Simulation summary

LuNaO8S2 in P21/m
functional: r2SCAN
calculated bandgap: 6.6 eV

Ca2MgSe3 in Immm
functional: HSE06
calculated bandgap: 3.2 eV

DyGe2Ni2 in I4/mmm
functional: r2SCAN
remark: 4f levels left out
calculated bandgap: 0.0 eV

Cl8NSc5 in C2/m
functional: HSE06
calculated bandgap: 0.0 eV

La2PbS4 in I-42d
functional: HSE06
calculated bandgap: 2.8 eV

Cr2GaKO8 in C2/m
functional: HSE06
calculated bandgap: 3.7 eV

Te3Tl2 in Cc
functional: HSE06
calculated bandgap: 0.7 eV
measured: Te3Tl2 (C2/c): band gap = 0.7 eV (single crystal, conductivity and Hall effect)

Bi3Sb3Y8 in C2
functional: r2SCAN+rVV10
calculated bandgap: 0.0 eV

ordered In0.5Ga0.5 in Pmmn
functional: r2SCAN
calculated bandgap: 0.0 eV

S6ScY3 in P21/m
functional: HSE06
calculated bandgap: 1.9 eV

Cl6ErInSr in P-31c
functional: r2SCAN+rVV10
remark: 4f levels left out
calculated bandgap: 3.9 eV

Ba4CrNb3O12 in Im-3m
functional: HSE06
calculated bandgap: 0.0 eV

Br5Li4Tl in P3m1
functional: HSE06
calculated bandgap: 3.2 eV

As2In2Mg in P63/mmc
functional: HSE06
calculated bandgap: 0.0 eV

CdZn4Se4S in Imm2
functional: HSE06
calculated bandgap: 2.3 eV

Ag6GaZn5 in Cmmm
functional: r2SCAN
calculated bandgap: 0.0 eV

Se3SiTl2 in P-1
functional: HSE06
calculated bandgap: 2.0 eV
measured: Se3SiTl2 (phase not stated): band gap = 2.1 eV

C16H14K2N6O5 in C2
functional: HSE06
calculated bandgap: 4.1 eV

Ni2O6PoRb2 in C2/m
functional: HSE06
calculated bandgap: 2.6 eV

As4Fe4Zr3 in Pm
functional: r2SCAN
calculated bandgap: 0.0 eV

As2HfSc in I41/amd
functional: r2SCAN
calculated bandgap: 0.0 eV

Rb2AcSbTe4 in P2/m
functional: HSE06
calculated bandgap: 1.7 eV

NaCa2MnBr8 in P2/m
functional: HSE06
calculated bandgap: 1.2 eV

FLaO3Se in P21/m
functional: HSE06
calculated bandgap: 5.7 eV

Cl10K4Mg3 in I4/mmm
functional: HSE06
calculated bandgap: 6.1 eV

CMg2Ni6 in P4/mmm
functional: r2SCAN
calculated bandgap: 0.0 eV

Cl5Cs2FOs in I4mm
functional: r2SCAN+rVV10
calculated bandgap: 0.6 eV

FrPbSn in P4/nmm
functional: HSE06
calculated bandgap: 0.0 eV

AtB12Fr3H12 in R-3m
functional: HSE06
calculated bandgap: 4.8 eV

Cs2Na3O4Tl in P21/c
functional: HSE06
calculated bandgap: 2.9 eV

Ag2O6PmPu in R-3
functional: HSE06
remark: 4f levels left out
calculated bandgap: 2.4 eV

P2S8Sr3 in P-3m1
functional: HSE06
calculated bandgap: 2.7 eV